Computed values

HSE06 gives Tl3NbSe4 [I-43m] a calculated least direct gap of 2.61 eV. HSE06 gives MnSiN2 [Pca21] a calculated least direct gap of 3.98 eV. HSE06 gives Sr3MgIrO6 [R-3c, no. 167] a calculated least direct gap of 1.48 eV. HSE06 gives K4Sr12Sn7Bi12 [P-43n] a calculated least direct gap of 0.80 eV. HSE06 gives Na3VOS3 [Cmc21] a calculated least direct gap of 3.02 eV, a density of 2.26 g/cm³ and an energy above competing phases of -18 meV/atom. HSE06+D3 gives SiSF8 [Cmm2, no. 35] a calculated least direct gap of 7.03 eV, a density of 2.14 g/cm³ and an energy above competing phases of 40 meV/atom. HSE06+D3 predicts that wurtzite-stannite Ag2HgSnS4 has a calculated least direct gap of 1.12 eV, a density of 5.79 g/cm³ and an energy above competing phases of -8 meV/atom. When it is measured, the band gap is 1.32 eV (wurtzite-stannite). When Ag2HgSnS4 (orthorhombic) is measured, the density is 5.774 g/cm³ (calculated from lattice parameters, X-ray). r2SCAN gives Ba8Al16O31 [P1, no. 1] a calculated least direct gap of 2.85 eV. HSE06 predicts that AsBrF2 [Pca2_1, no. 29] has a calculated least direct gap of 5.45 eV and a calculated band gap with spin-orbit coupling of 5.22 eV. HSE06 gives LaYScAlO6 [P2_1, no. 4] a calculated least direct gap of 6.28 eV, a density of 5.65 g/cm³ and an energy above competing phases of 46 meV/atom. HSE06 predicts that Ca2Ti3O8 [C2/m, no. 12] has a calculated least direct gap of 4.69 eV, a density of 3.67 g/cm³ and an energy above competing phases of -5 meV/atom. HSE06 predicts that PbPoSe3 [R3m] has a calculated least direct gap of 0.26 eV. HSE06 predicts that Ba2HfTe2Se2 [Pbam, no. 55] has a calculated least direct gap of 1.44 eV. HSE06 gives CaSnO3 [Pnma, no. 62] a calculated least direct gap of 4.29 eV and a calculated band gap with spin-orbit coupling of 4.19 eV. In experiments on CaSnO3 (Pnma), the optical gap is 4.44 eV (at an unstated temperature). HSE06 gives Ag2CdSiO4 [I-4] a calculated least direct gap of 2.22 eV. r²SCAN+U predicts that Cu3Ga2AlO6 [P6_3/mcm, no. 193] has a calculated least direct gap of 2.00 eV. HSE06 gives Ga3OCl5 [P-1, no. 2] a calculated least direct gap of 4.76 eV. HSE06 gives Na5(CN2)2(N3) [I4/mmm, no. 139] a calculated least direct gap of 4.03 eV. HSE06 predicts that BeIrSbSe2 [Pca2_1, no. 29] has a calculated least direct gap of 2.35 eV. HSE06 predicts that orthorhombic BaCO3 [Pnma, no. 62] has a calculated least direct gap of 6.29 eV, a calculated band gap with spin-orbit coupling of 6.29 eV, a density of 4.25 g/cm³ and an energy above competing phases of -400 meV/atom. As measured, it has a density of 4.3 g/cm³ (synthetic). HSE06 predicts that AgGe2SbTe4 [R3m, no. 160] has a calculated least direct gap of 0.90 eV. HSE06 gives Mg5ZnSn6Sb12 [I-4, no. 82] a calculated least direct gap of 0.60 eV. HSE06 gives Al2SnTe4 [I4, no. 79] a calculated least direct gap of 1.73 eV and a calculated band gap with spin-orbit coupling of 1.62 eV. r²SCANh gives NdGeTaO6 [P312, no. 149] (remark: 4f levels left out) a calculated least direct gap of 5.08 eV and a calculated band gap with spin-orbit coupling of 4.90 eV.